Compound	Space group	System	Theory	Calculated largest spacing between adjacent energy levels near the Fermi level [eV]	Calculated occupied-unoccupied gap [eV]	lab value
Ga2Te5	No. 87	Si-on-Te substitution (4-fold site), 1 out of 20	PBEsol	0.519	0.519	Ga2Te5 (I4/m): smallest direct gap 1.36 eV (film, optical absorption corrected for scattering)
In4Sn3O12	No. 1	-	r2SCAN	1.787	1.787	In4Sn3O12 (R-3): optical gap 3.5 eV (rough estimate from transmission spectrum, degenerate n-type sputtered film, optical transmission)